Simulation summary

wurtzite MgO was studied in PBEsol on HSE06 bands + spin-orbit coupling, where its directionally averaged electron mobility at room temperature equals 105.2 cm²/Vs, its μ_n (⊥ c, T = 300 K) equals 126.7 cm²/Vs and its electron mobility along the c axis at room temperature equals 62.31 cm²/Vs. When MgO (Fm-3m) is measured, the electron mobility is 10 cm²/(V s). When MgO (rocksalt, Fm-3m) is measured, the electron mobility is 10 cm²/(V s) (300 K, Hall mobility).
zinc-blende GaP was studied in PBEsol on HSE06 bands + spin-orbit coupling, where its directionally averaged electron mobility at room temperature equals 278.5 cm²/Vs, its mean electron mobility in the plane of strain at room temperature equals 278.5 cm²/Vs, its cross-plane electron mobility (normal to the strained plane, 300 K) equals 278.5 cm²/Vs, its μ_p at room temperature (isotropic average) equals 235.4 cm²/Vs, its average hole drift mobility in the plane of strain at room temperature equals 235.4 cm²/Vs and its μ_p normal to the strained plane at room temperature equals 235.4 cm²/Vs. In experiments on GaP (F-43m), the electron mobility is 160 cm²/(V s) (low-field) and the hole mobility is 150 cm²/(V s) (sphalerite, 293 K).
MgGeN2 in P3m1 (-3% biaxial strain in the (0001) plane) was studied in PBEsol on HSE06 bands + spin-orbit coupling, where its directionally averaged electron mobility at room temperature equals 549.7 cm²/Vs, its mean electron mobility in the plane of strain at room temperature equals 574.0 cm²/Vs and its cross-plane electron mobility (normal to the strained plane, 300 K) equals 501.1 cm²/Vs.
InAlN2 in R3m was studied in PBEsol on HSE06 bands + spin-orbit coupling, where its directionally averaged electron mobility at room temperature equals 1191 cm²/Vs, its μ_n (⊥ c, T = 300 K) equals 1112 cm²/Vs, its electron mobility along the c axis at room temperature equals 1347 cm²/Vs, its mean electron mobility in the plane of strain at room temperature equals 1112 cm²/Vs, its cross-plane electron mobility (normal to the strained plane, 300 K) equals 1347 cm²/Vs and its μ_p at room temperature (isotropic average) equals 49.26 cm²/Vs.
Within PBEsol on HSE06 bands + spin-orbit coupling, zinc-blende ZnS (biaxial ε_∥ = -2%, (001) plane) is found to have a directionally averaged electron mobility at room temperature of 473.7 cm²/Vs, a mean electron mobility in the plane of strain at room temperature of 471.0 cm²/Vs, a cross-plane electron mobility (normal to the strained plane, 300 K) of 479.1 cm²/Vs, a μ_p at room temperature (isotropic average) of 66.59 cm²/Vs, an average hole drift mobility in the plane of strain at room temperature of 68.29 cm²/Vs and a μ_p normal to the strained plane at room temperature of 63.17 cm²/Vs. Experiment gives unstrained ZnS (cubic, F-43m) a hole mobility of 0.001 m²/(V s) (298 K). Experiment gives unstrained ZnS (zincblende, F-43m) an electron mobility of 0.014 m²/(V s) (293 K).
Within PBEsol on HSE06 bands + spin-orbit coupling, stishovite (SiO2) in P42/mnm, tetragonal (at 2 GPa) is found to have a directionally averaged electron mobility at room temperature of 372.4 cm²/Vs, a μ_n (⊥ c, T = 300 K) of 338.3 cm²/Vs and an electron mobility along the c axis at room temperature of 440.6 cm²/Vs. Experimentally, SiO2 (amorphous, vitreous) at ambient pressure has an electron mobility of 20 cm²/(V s) (approximate value).
Within PBEsol on HSE06 bands + spin-orbit coupling, cubic InP in F-43m, cubic (-1.2% [110] uniaxial strain) is found to have a directionally averaged electron mobility at room temperature of 3682 cm²/Vs, a longitudinal electron mobility (parallel to stress, 300 K) of 3621 cm²/Vs, a mean electron mobility transverse to the applied stress at room temperature of 3713 cm²/Vs, a μ_p at room temperature (isotropic average) of 282.9 cm²/Vs, a hole mobility parallel to the applied stress at room temperature of 565.9 cm²/Vs and a μ_p (⊥ stress, avg., 300 K) of 141.5 cm²/Vs. When unstrained InP (F-43m) is measured, the electron mobility is 4500 cm²/(V s) (298 K, representative value). When unstrained InP (zincblende, F-43m) is measured, the hole mobility is 0.015 m²/(V s) (298 K).
antiperovskite Ca3NSb (-1.6% [001] uniaxial strain) was studied in PBEsol on HSE06 bands + spin-orbit coupling, where its directionally averaged electron mobility at room temperature equals 202.9 cm²/Vs, its longitudinal electron mobility (parallel to stress, 300 K) equals 119.4 cm²/Vs, its mean electron mobility transverse to the applied stress at room temperature equals 244.7 cm²/Vs, its μ_p at room temperature (isotropic average) equals 300.2 cm²/Vs, its hole mobility parallel to the applied stress at room temperature equals 412.7 cm²/Vs and its μ_p (⊥ stress, avg., 300 K) equals 244.0 cm²/Vs.
Ga2AlN3 in I-4m2, tetragonal was studied in PBEsol on HSE06 bands + spin-orbit coupling, where its directionally averaged electron mobility at room temperature equals 1212 cm²/Vs, its μ_n (⊥ c, T = 300 K) equals 1208 cm²/Vs, its electron mobility along the c axis at room temperature equals 1220 cm²/Vs, its mean electron mobility in the plane of strain at room temperature equals 1208 cm²/Vs, its cross-plane electron mobility (normal to the strained plane, 300 K) equals 1220 cm²/Vs and its μ_p at room temperature (isotropic average) equals 70.27 cm²/Vs.
Within PBEsol on HSE06 bands + spin-orbit coupling, c-BP (applied [110]–[001] shear of +1.12%) is found to have a directionally averaged electron mobility at room temperature of 1270 cm²/Vs and a μ_p at room temperature (isotropic average) of 1820 cm²/Vs. Experiment gives unstrained BP (sphalerite, low-temperature, F-43m) a hole mobility of 70 cm²/(V s) (298 K). Experiment gives unstrained BP (zincblende, F-43m) an electron mobility of 40 cm²/(V s) (300 K, approximate).
Within PBEsol on HSE06 bands + spin-orbit coupling, 2H-SnS2 in P-3m1 (at 4.5 GPa) is found to have a directionally averaged electron mobility at room temperature of 165.3 cm²/Vs, a μ_n (⊥ c, T = 300 K) of 146.8 cm²/Vs, an electron mobility along the c axis at room temperature of 202.2 cm²/Vs, a μ_p at room temperature (isotropic average) of 48.05 cm²/Vs, a 300 K ab-plane hole mobility μ_h of 18.48 cm²/Vs and a 300 K hole mobility along the crystallographic c axis of 107.2 cm²/Vs. Experimentally, SnS2 (P-3m1) has an electron mobility of 46 cm²/(V s) (single crystal, 298 K, n-type, vapor transport, annealed 500 C in <1 atm sulfur). Experimentally, SnS2 (P-3m1) at ambient pressure has an electron mobility of 50 cm²/(V s) (single crystal) and an electron mobility of 51.5 cm²/(V s) (295 K, Hall mobility, highest value in a review's table).
wurtzite BeO in P63mc, hexagonal (biaxial ε_∥ = -1%, (0001) plane) was studied in PBEsol on HSE06 bands + spin-orbit coupling, where its directionally averaged electron mobility at room temperature equals 449.6 cm²/Vs, its mean electron mobility in the plane of strain at room temperature equals 442.3 cm²/Vs and its cross-plane electron mobility (normal to the strained plane, 300 K) equals 464.2 cm²/Vs.
Within PBEsol on HSE06 bands + spin-orbit coupling, ScAlN2 in P4/mmm (remark: doubtful) is found to have a directionally averaged electron mobility at room temperature of 444.9 cm²/Vs, a μ_n (⊥ c, T = 300 K) of 636.9 cm²/Vs, an electron mobility along the c axis at room temperature of 60.96 cm²/Vs, a longitudinal electron mobility (parallel to stress, 300 K) of 636.9 cm²/Vs, a mean electron mobility transverse to the applied stress at room temperature of 348.9 cm²/Vs and a 300 K hole mobility along the crystallographic c axis of 112.1 cm²/Vs.
BeZnS2 in P3m1, trigonal (biaxial ε_∥ = +3%, (0001) plane) was studied in PBEsol on HSE06 bands + spin-orbit coupling, where its directionally averaged electron mobility at room temperature equals 59.72 cm²/Vs, its mean electron mobility in the plane of strain at room temperature equals 66.61 cm²/Vs, its cross-plane electron mobility (normal to the strained plane, 300 K) equals 45.96 cm²/Vs, its μ_p at room temperature (isotropic average) equals 38.23 cm²/Vs, its average hole drift mobility in the plane of strain at room temperature equals 41.51 cm²/Vs and its μ_p normal to the strained plane at room temperature equals 31.68 cm²/Vs.
Within PBEsol on HSE06 bands + spin-orbit coupling, CdGeN2 in R-3m, rhombohedral is found to have a directionally averaged electron mobility at room temperature of 979.5 cm²/Vs, a μ_n (⊥ c, T = 300 K) of 961.3 cm²/Vs, an electron mobility along the c axis at room temperature of 1016 cm²/Vs, a μ_p at room temperature (isotropic average) of 72.75 cm²/Vs, a 300 K ab-plane hole mobility μ_h of 58.69 cm²/Vs and a 300 K hole mobility along the crystallographic c axis of 100.9 cm²/Vs.
Within PBEsol on HSE06 bands + spin-orbit coupling, SiC in P3m1, trigonal (biaxial ε_∥ = -1.5%, (0001) plane) is found to have a directionally averaged electron mobility at room temperature of 758.6 cm²/Vs, a mean electron mobility in the plane of strain at room temperature of 610.7 cm²/Vs, a cross-plane electron mobility (normal to the strained plane, 300 K) of 1054 cm²/Vs, a μ_p at room temperature (isotropic average) of 117.3 cm²/Vs, an average hole drift mobility in the plane of strain at room temperature of 175.1 cm²/Vs and a μ_p normal to the strained plane at room temperature of 1.666 cm²/Vs. Measurements on unstrained SiC (4H) find an electron mobility of 1000 cm²/(V s) (bulk mobility, upper value). Measurements on unstrained SiC (6-layer polytype, P63mc) find a hole mobility of 90 cm²/(V s) (300 K, handbook's upper value for pure samples).
Within PBEsol on HSE06 bands + spin-orbit coupling, ordered Cd0.5Zn0.5Se in P-4m2, tetragonal (-3% [001] uniaxial strain) is found to have a directionally averaged electron mobility at room temperature of 748.9 cm²/Vs, a longitudinal electron mobility (parallel to stress, 300 K) of 723.2 cm²/Vs, a mean electron mobility transverse to the applied stress at room temperature of 761.8 cm²/Vs, a μ_p at room temperature (isotropic average) of 52.21 cm²/Vs, a hole mobility parallel to the applied stress at room temperature of 50.39 cm²/Vs and a μ_p (⊥ stress, avg., 300 K) of 53.12 cm²/Vs.
Within PBEsol on HSE06 bands + spin-orbit coupling, AlH3 in R-3c (+1% biaxial strain in the (10-10) plane) is found to have a directionally averaged electron mobility at room temperature of 643.8 cm²/Vs, a mean electron mobility in the plane of strain at room temperature of 745.5 cm²/Vs and a cross-plane electron mobility (normal to the strained plane, 300 K) of 440.3 cm²/Vs.
antifluorite Na2Se in Fm-3m, cubic was studied in PBEsol on HSE06 bands + spin-orbit coupling, where its directionally averaged electron mobility at room temperature equals 106.9 cm²/Vs.
ZnGeN2 in R-3m was studied in PBEsol on HSE06 bands + spin-orbit coupling (remark: doubtful), where its directionally averaged electron mobility at room temperature equals 217.8 cm²/Vs, its μ_n (⊥ c, T = 300 K) equals 232.8 cm²/Vs, its electron mobility along the c axis at room temperature equals 187.8 cm²/Vs, its mean electron mobility in the plane of strain at room temperature equals 232.8 cm²/Vs, its cross-plane electron mobility (normal to the strained plane, 300 K) equals 187.8 cm²/Vs and its μ_p at room temperature (isotropic average) equals 65.28 cm²/Vs. When ZnGeN2 (alloy, P63mc) is measured, the electron mobility is 17 cm²/(V s) (film, 295 K, Hall mobility, Hall effect). When ZnGeN2 (phase not stated) is measured, the electron mobility is 17 cm²/(V s) (highest obtained, unintentionally n-type, defective film on sapphire) and the electron mobility is 17 cm²/(V s) (298 K, Hall mobility, highest among MOCVD films on sapphire, unintentional n-type 2e18-2e19 cm-3).
SrGaGeH in P3m1 was studied in PBEsol on HSE06 bands + spin-orbit coupling, where its directionally averaged electron mobility at room temperature equals 218.8 cm²/Vs, its μ_n (⊥ c, T = 300 K) equals 294.0 cm²/Vs, its electron mobility along the c axis at room temperature equals 68.46 cm²/Vs, its μ_p at room temperature (isotropic average) equals 358.8 cm²/Vs, its 300 K ab-plane hole mobility μ_h equals 435.5 cm²/Vs and its 300 K hole mobility along the crystallographic c axis equals 205.4 cm²/Vs.
Within PBEsol on HSE06 bands + spin-orbit coupling, SrGaSiH in P3m1 (+2% biaxial strain in the (0001) plane) is found to have a directionally averaged electron mobility at room temperature of 236.1 cm²/Vs, a mean electron mobility in the plane of strain at room temperature of 314.3 cm²/Vs, a cross-plane electron mobility (normal to the strained plane, 300 K) of 79.82 cm²/Vs, a μ_p at room temperature (isotropic average) of 284.0 cm²/Vs, an average hole drift mobility in the plane of strain at room temperature of 310.2 cm²/Vs and a μ_p normal to the strained plane at room temperature of 231.5 cm²/Vs.
Within PBEsol on HSE06 bands + spin-orbit coupling, YGaN2 in P-4m2, tetragonal (biaxial ε_∥ = +1.5%, (110) plane) is found to have a directionally averaged electron mobility at room temperature of 482.4 cm²/Vs, a mean electron mobility in the plane of strain at room temperature of 490.6 cm²/Vs, a cross-plane electron mobility (normal to the strained plane, 300 K) of 466.0 cm²/Vs, a μ_p at room temperature (isotropic average) of 36.69 cm²/Vs, an average hole drift mobility in the plane of strain at room temperature of 43.62 cm²/Vs and a μ_p normal to the strained plane at room temperature of 22.84 cm²/Vs.
Within PBEsol on HSE06 bands + spin-orbit coupling, rock-salt MgS in Fm-3m (+3% uniaxial strain along [110]) is found to have a directionally averaged electron mobility at room temperature of 123.5 cm²/Vs, a longitudinal electron mobility (parallel to stress, 300 K) of 162.1 cm²/Vs, a mean electron mobility transverse to the applied stress at room temperature of 104.3 cm²/Vs, a μ_p at room temperature (isotropic average) of 32.31 cm²/Vs, a hole mobility parallel to the applied stress at room temperature of 6.624 cm²/Vs and a μ_p (⊥ stress, avg., 300 K) of 45.16 cm²/Vs.